Simulation summary

DFT (PBEsol) run on Mg2InGa3O8 (space group R-3m, no. 166), point defect V_O^{×} (next to 2 Ga, 1 In and 1 Mg), calculated in a cell of 28 atoms finished: average nearest-neighbor outward relaxation at the defect site = -0.035 Å, maximum host-atom displacement = 0.386 Å
PBE+D3(BJ) run on GeSiO4 (space group Pc, no. 7), point defect V_Si^{×}, relative to the pure elements, supercell of 24 atoms (remark: doubtful: it includes the strain energy of another functional's geometry) finished: formation energy E_f = 14.00 eV
HSE06@PBE run on GaAlN2 (11-20) (space group P3m1, no. 156), d_slab = 7.9 Å finished: computed min. direct gap = 3.269 eV
DFT (PBEsol) run on alpha-GeSe (space group Pnma), sheet, 2 layers finished: electron affinity = 3.62 eV; vs measured: GeSe (Pnma): electron affinity = 4.27 eV (ionisation energy less the band gap)
DFT (PBEsol) run on Cs4CdAsP (space group R3m) finished: lattice constant a = 6.181 Å, cell length c = 28.34 Å
r2SCAN meta-GGA run on zinc-blende CdS (space group F-43m, no. 216) finished: volume per atom = 25.5 Å^3/atom; vs measured: volume = 24.81 Å³/atom (diffraction)
SevenNet-l3i5 (machine-learned potential) run on PdNiSi2 (space group Pmc21), (010) surface, 17.5 Å film finished: surface energy = 1.83 J m⁻²
DFT (PBE) run on HfZrO4 (space group P21, no. 4) finished: computed max. energy gap near E_F = 4.093 eV, computed gap between the highest occupied and lowest unoccupied levels = 4.093 eV
DFT (PBE) run on Na2MnCl4 (010) (space group Pbam, no. 55), d_slab = 18.1 Å finished: electron affinity = 3.37 eV
PET-MAD-S 1.6 (machine-learned potential) run on Al4GaP4Sb (space group Cm) finished: polycrystalline shear modulus in the Voigt-Reuss-Hill approximation = 42.03 GPa, VRH Young's modulus = 105.3 GPa, max. Γ phonon freq. (computed cell) = 434.9 1/cm, mixing energy relative to Ga5P4Sb and Al5P4Sb in the Imm2 structure = 9.295 meV atom⁻¹
DFT (PBEsol) run on Cs2PdPt2S4 (space group C2/m, no. 12) (remark: doubtful) finished: low-frequency dielectric constant = 9.8
DFT (PBEsol) run on CdZn5S4TeSe (space group Cm, no. 8) finished: electron effective mass = 0.13 m_0
WC run on CsCl-type HfRu finished: density of electronic states g(E) within roughly 0.2 eV on either side of the Fermi level = 0.225 states/eV per atom
HSE06 hybrid DFT run on GeSSe (space group Cc, no. 9) finished: computed max. energy gap near E_F = 3.019 eV, computed gap between the highest occupied and lowest unoccupied levels = 3.019 eV
DFT (PBEsol) run on AlB2P2As (11-20) (space group P3m1, no. 156), d_slab = 8.3 Å finished: ⟨d_NN⟩ = 2.048 Å, film thickness (nucleus to nucleus) = 8.232 Å, shortest interatomic distance d_min = 1.908 Å
WC run on TiZrCN (space group R3m, no. 160), point defect Sn_Zr, sublattice concentration 1/7 finished: density of electronic states g(E) within roughly 0.4 eV on either side of the Fermi level = 0.315 states/eV per atom
HSE06 hybrid DFT run on hexagonal LaCl3 (0001), d_slab = 10.8 Å finished: electron affinity = 2.12 eV
HSE06@PBE run on BaPbS2 (11-20) (space group R-3m, no. 166), d_slab = 8.7 Å finished: VBM depth below vacuum = 4.44 eV
DFT (PBEsol) run on BaCr2As2 (space group I4/mmm), (101) surface, 11.4 Å film (remark: not the ground state) finished: surface energy = 1.11 J m⁻²
DFT (PBE) run on AlGaAs2 (110) (space group P4/mmm, no. 123), d_slab = 8.0 Å finished: work function Φ = 4.87 eV
CHGNet 0.3.0 (machine-learned potential) run on CaV2O6 (space group C2/m), (110) surface, 13.7 Å film finished: surface energy = 0.31 J m⁻²
PBE+D3(BJ) run on Mo3ReS8 (space group Pmm2, no. 25), vanadium incorporated on the molybdenum sublattice (site 1 of 3), sublattice concentration 1/6 finished: lattice constant a = 3.153 Å, unit cell dimension b = 11.81 Å, cell length c = 5.425 Å, mean dopant–neighbour distance over the 6 closest atoms = 2.344 Å, relative change in mean atomic volume = -2.015 %
DFT (PBEsol) run on Al3NPSb (010) (space group Cm, no. 8), d_slab = 3.6 Å finished: surface energy = 0.54 J m⁻²
DFT-LDA run on CdZnCl2Br2 (space group Cm, no. 8) finished: directionally averaged hole effective mass (harmonic mean) = 1.017 m_0